{"formula": "CdZn3Te2S2", "sg": "Amm2", "xc": "HSE06", "calculated band gap [eV]": 1.48}
{"formula": "Au₃CdSc₄", "sg": "R3̄m", "case": "at 3 GPa", "xc": "HSE06", "calculated band gap [eV]": 0.00}
{"formula": "BaSrS2O8", "sg": "R-3", "case": "at 10 GPa", "xc": "PBEsol0+SOC", "calculated band gap [eV]": 9.38}
{"formula": "corundum-type In₂S₃", "case": "shear strain of +4.5% between the [0001] and [11̄00] directions", "xc": "GW (G0W0 from LDA)", "calculated band gap [eV]": 1.17, "lab value": "unstrained In2S3 (beta, tetragonal, I41/amd): band gap = 2.0 eV (single crystal, optical absorption)"}
{"formula": "HfNbSi", "sg": "Ima2", "case": "in the HfWSi lattice", "xc": "LDA", "calculated band gap [eV]": 0.00}
{"formula": "RuCuBi2O6", "sg": "R3", "case": "at 2 GPa", "xc": "HISS", "remark": "not the ground state; doubtful", "calculated band gap [eV]": 1.59}
{"formula": "Y2TiRh3", "sg": "P4/mmm", "xc": "HISS", "calculated band gap [eV]": 0.00}
{"formula": "33R-CSi", "sg": "R3m", "xc": "HSE06", "calculated band gap [eV]": 2.89, "lab value": "band gap = 3.0 eV (33R, 4.2 K)"}
{"formula": "AlB2-type ScB2", "sg": "P6/mmm", "case": "-0.8% biaxial strain in the (0001) plane", "xc": "PBEsol", "calculated band gap [eV]": 0.00, "lab value": "unstrained ScB2 (P6/mmm): band gap = 0 eV (a metal, no gap)"}
{"formula": "ordered Mg₀.₂₅Cd₀.₂₅Hg₀.₅Se", "sg": "I4̄2m", "case": "-0.8% axial strain in the [100] direction", "xc": "evGW0@r2SCAN", "calculated band gap [eV]": 0.98}
{"formula": "AgGaS₂", "sg": "Cc", "xc": "HSE06", "calculated band gap [eV]": 2.27, "lab value": "AgGaS2 (chalcopyrite, I-42d): band gap = 2.73 eV (300 K)"}
{"formula": "GaB3N2As2", "sg": "Imm2", "xc": "SOGGA", "remark": "doubtful: the gap is so narrow that the bands may be crossed or inverted", "calculated band gap [eV]": 0.08}
{"formula": "Cd₂HgSe₃", "sg": "Cc", "xc": "HSE06", "calculated band gap [eV]": 0.92}
{"formula": "AuBa₂In₃", "sg": "Cm", "case": "(001) in-plane biaxial strain of -3%", "xc": "PBEsol", "calculated band gap [eV]": 0.00}
{"formula": "ordered ZnS₀.₅Se₀.₂₅Te₀.₂₅", "sg": "P4mm", "xc": "HSE06", "calculated band gap [eV]": 0.00}
{"formula": "Br₄Cl₂InRbSn", "sg": "C2", "case": "(001) plane strained biaxially by -2.4%, remaining dimensions unchanged", "xc": "HSE06", "calculated band gap [eV]": 2.97}